| compound | space group | case | theory | remark | result | measured |
|---|---|---|---|---|---|---|
| orthorhombic K₂CdPb | #63 | - | PBEsol | - | density 4.406 g/cm³; mean distance to the nearest neighbour 3.281 Å; lattice constant a 10.92 Å; lattice constant b 8.555 Å; lattice constant c 6.421 Å; mean distance from the K site to its 15 nearest neighbours 4.013 Å | - |
| triclinic Cu₂ZnSnS₂Se₂ | #1 | - | r2SCAN0 | - | calculated band gap 1.81 eV | - |
| orthorhombic Zn₃SeTe₂ | #21 | (001) plane strained biaxially by +1.5%, remaining dimensions unchanged | HLE17 | - | hole mass (harmonic mean over directions) 0.364 m_e | - |
| Ti3Si5Ge | C2 | -1.5% uniaxial strain along [100] | r2SCAN | - | lattice constant a 4.670 Å; lattice constant b 8.237 Å; lattice constant c 6.607 Å; density 4.661 g/cm³; mean distance to the nearest neighbour 2.564 Å; shortest distance from Si to its first shell of neighbours 2.539 Å | - |
| monoclinic Ag₂Te₂Se | #12 | (001) in-plane biaxial strain of -3% | r2SCAN | - | lattice constant a 7.049 Å; lattice constant b 4.030 Å; lattice constant c 9.352 Å; density 7.122 g/cm³; mean distance to the nearest neighbour 2.741 Å; shortest distance from Te to its first shell of neighbours 2.692 Å | - |
| tetragonal Rb₂TeAt₆ | #87 | - | OFR2 | - | mean electron effective mass 0.39 electron masses | - |
| tetragonal Rb₂GeClBr₅ | #107 | (001) in-plane biaxial strain of +2.4% | MGGAC | - | calculated smallest direct gap 2.055 eV | - |
| rhombohedral IGZO | #160 | (112̄0) in-plane biaxial strain of -3% | r2SCAN+D4 | - | calculated smallest direct gap 1.796 eV | unstrained InGaZnO4 (R-3m): band gap = 3.27 eV (powder, optical gap) |
| cubic IrMn₇ | #225 | - | MACE-MPA-0 (machine-learned potential) | - | formation energy -0.08 eV per atom | - |
| Sc3BiO7 | Cmcm | on the lattice of Y3BiO7 | HSE06 | - | calculated band gap 2.54 eV | - |
| orthorhombic Cu₂ZnSiTe₄ | #40 | - | PBEsol | - | median energy of the optical transitions 3.006 eV; energy relative to the I-42m order 3.160 meV/atom | - |
| monoclinic C₄H₉NO₄S | #7 | - | HSE06+D3 | - | volume 9.5 Å³ per atom | volume = 9.66 Å³/atom (133 K, diffraction) |
| C10H5Cl2NO2 | P-1 | at 2 GPa | r2SCAN-L | doubtful | mean electron effective mass 6.98 electron masses | - |
| monoclinic SnMoS₂Se₂ | #6 | pressurized to 4 GPa | rVV10 | - | volume 21.5 Å³ per atom | - |
| tetragonal W₃As₄ | #139 | using the W₃Si₄ cell parameters | HSE06 | - | density of states within about 0.2 eV of the Fermi level 0.410 states/eV per atom | - |
| orthorhombic Li₄FeP₂ | #71 | - | LDA | - | bulk modulus 18 GPa | - |
| rhombohedral As₄SeS₂ | #166 | - | rVV10 | - | elastic constant C44 28.79 GPa; Poisson's ratio (Hill average) 0.262 | - |
| orthorhombic KAsHf₂O₆ | #38 | - | r2SCAN | - | volume 13.7 Å³ per atom | - |
| tetragonal FeCoNi₂ | #139 | - | EAM (force field) | - | lowest optical phonon at the zone centre (negative if imaginary) 189.9 cm⁻¹ | - |
| Sc2ZrTiCo4 | P4/mmm | +2.4% biaxial strain in the (100) plane | PBEsol | - | volume 14.7 Å³ per atom | - |
| hexagonal Rh₄Co₅Ni | #187 | - | MACE-MPA-0 (machine-learned potential) | - | formation energy 0.09 eV per atom | - |
| Mg2MoO5 | C2 | - | CHGNet 0.3.0 (machine-learned potential) | - | volume 12.5 Å³ per atom | - |
| trigonal ordered Sn₀.₃₇₅Ge₀.₃₁₂₅Si₀.₃₁₂₅ | #156 | (0001) in-plane biaxial strain of +2% | r2SCAN | - | strain normal to the (0001) plane -0.663 % | - |
| Cs3NaPd2H4 | Amm2 | - | PET-MAD-S 1.6+D3(BJ) (machine-learned potential) | without LO-TO splitting | highest zone-center phonon frequency 1681 cm⁻¹ | - |